Within GGA-PBEsol, WGeO4 (Pnna) (+1% biaxial strain in the (001) plane) is found to have a volume of 13 Å³/atom.

Within r²SCAN, tetragonal Li₂BaGeS₄ (#113) is found to have a volume of 24 Å³/atom.

Within GGA-PBEsol, Li2Ba7Sn2P12O40 (P-1) is found to have a volume of 14 Å³/atom.

La2Zn5In3 (P-4m2) was studied in GGA-PBEsol, where its volume equals 21 Å³/atom.

Within r²SCAN, trigonal ordered Mg₀.₅Zn₀.₅Se₀.₂₅Te₀.₇₅ (#156) is found to have a volume of 29 Å³/atom.

Within GGA-PBEsol, Zr3CoBi (P21/m) is found to have a volume of 21 Å³/atom.

Within HSE, cubic TlBa₂SbO₆ (#225) ((001) biaxial strain, ε = -1.5%) is found to have a volume of 15 Å³/atom.

Within r²SCAN+rVV10, monoclinic C₄H₃RuO₄P (#9) is found to have a volume of 14 Å³/atom.

Within GGA-PBEsol, cubic NbNi₄Co intermetallic (#216) is found to have a volume of 12 Å³/atom.

Within r²SCAN, monoclinic Ni₂PSb₂Cl (#4) is found to have a volume of 18 Å³/atom.

Within GGA-PBEsol, rhombohedral iron hafnium fluoride FeHfF₆ (#148) is found to have a volume of 16 Å³/atom.

trigonal ZnCoBa₂O₂S₂ (#156) was studied in MACE-MPA-0 (machine-learned potential), where its volume equals 22 Å³/atom.

CaPb2Te3 (C2/m) was studied in HSE, where its volume equals 34 Å³/atom.

Within r²SCAN, Cu2FeAlO4 (P-31m) is found to have a volume of 11 Å³/atom.

Within GGA-PBEsol, MgIrSn2 (Cmcm) is found to have a volume of 20 Å³/atom.

Within HSE, orthorhombic lithium bismuth antimonide Li₉BiSb₂ (#71) ((001) biaxial strain, ε = -1.5%) is found to have a volume of 17 Å³/atom.

orthorhombic ordered In₀.₅Ga₀.₅Bi (#38) was studied in GGA-PBEsol, where its volume equals 35 Å³/atom.

tetragonal CoAg₂Cu intermetallic (#123) was studied in r²SCAN, where its volume equals 14 Å³/atom.

titanite-type CaGe2O5 (C2/c) was studied in rigid-ion Morse (force field), where its volume equals 12 Å³/atom. Experimentally, CaGe2O5 (P1) has a volume of 11.28 Å³/atom (diffraction).

Within PET-OMat-S (machine-learned potential), orthorhombic uranium digermanide (UGe₂) (#65) ((100) biaxial strain, ε = +4.5%) is found to have a volume of 21 Å³/atom.

Within MACE-MPA-0 (machine-learned potential), orthorhombic In₃PAs₂ (#71) is found to have a volume of 23 Å³/atom.

Within GGA-PBEsol, monoclinic Fe₂RhOsLa₄Si₈ (#8) ((001) biaxial strain, ε = +0.5%) is found to have a volume of 18 Å³/atom.

Within GGA-PBEsol, tetragonal gold aluminum tin selenide AuAlSnSe₄ (#82) is found to have a volume of 26 Å³/atom.

Within SevenNet-l3i5 (machine-learned potential), rhombohedral lanthanum palladium silver oxide La₂PdAgO₆ (#148) is found to have a volume of 14 Å³/atom.